Simulation summary

rutile stannic oxide (P42/mnm), under biaxial strain of +1.5% in the (100) plane; rigid-ion Morse (force field); cell volume per atom 12 Å³/atom; vs measured: unstrained SnO2 (P42/mnm): volume = 11.91 Å³/atom (diffraction)
Be2BO3H (R-3c), -3% biaxial strain in the (0001) plane; DFT (PBEsol); cell volume per atom 9 Å³/atom
Cd2SrK2Te4 (C2/m); DFT (PBEsol); cell volume per atom 35 Å³/atom
gamma-trititanium pentaoxide (C2/c), -3.6% axial strain in the [100] direction; PET-MAD-S 1.6 (machine-learned potential); cell volume per atom 10 Å³/atom; vs measured: unstrained Ti3O5 (C2/c): volume = 10.68 Å³/atom (300 K, diffraction)
Sr2BaO3 (Immm), ordered, space group Imm2; HSE06 hybrid DFT; cell volume per atom 18 Å³/atom
Cu2DySi2 (I4/mmm), +2% axial strain in the [001] direction; DFT (PBEsol); cell volume per atom 15 Å³/atom
Ga2B5N6P (R3m), under biaxial strain of +1% in the (0001) plane; r2SCAN meta-GGA; cell volume per atom 8 Å³/atom
Ga4Co5Mn (P4/mmm); HSEsol (remark: doubtful); cell volume per atom 12 Å³/atom
Hf2InC MAX phase (P63/mmc), -3% uniaxial strain along [1-100]; DFT (PBEsol); cell volume per atom 17 Å³/atom
Mn4GaAlN2 (P-6m2); PET-OMat-S (machine-learned potential); cell volume per atom 11 Å³/atom
MnVCaP2 (I-4m2); r2SCAN meta-GGA (remark: doubtful); cell volume per atom 18 Å³/atom
Hf3NbN (Pm-3m); PET-OMat-S (machine-learned potential); cell volume per atom 18 Å³/atom
Cd5ZnS2Te4 (P3m1); PET-MAD-S 1.6 (machine-learned potential); cell volume per atom 31 Å³/atom
AlGa3InSb5 (Cm), +3% axial strain in the [1-100] direction; PET-MAD-S 1.6 (machine-learned potential); cell volume per atom 31 Å³/atom
Ba3MoN3 (Cmcm); MACE-MPA-0 (machine-learned potential); cell volume per atom 23 Å³/atom
Cr2Mo3C2N3 (I4mm); r2SCAN meta-GGA (remark: doubtful); cell volume per atom 10 Å³/atom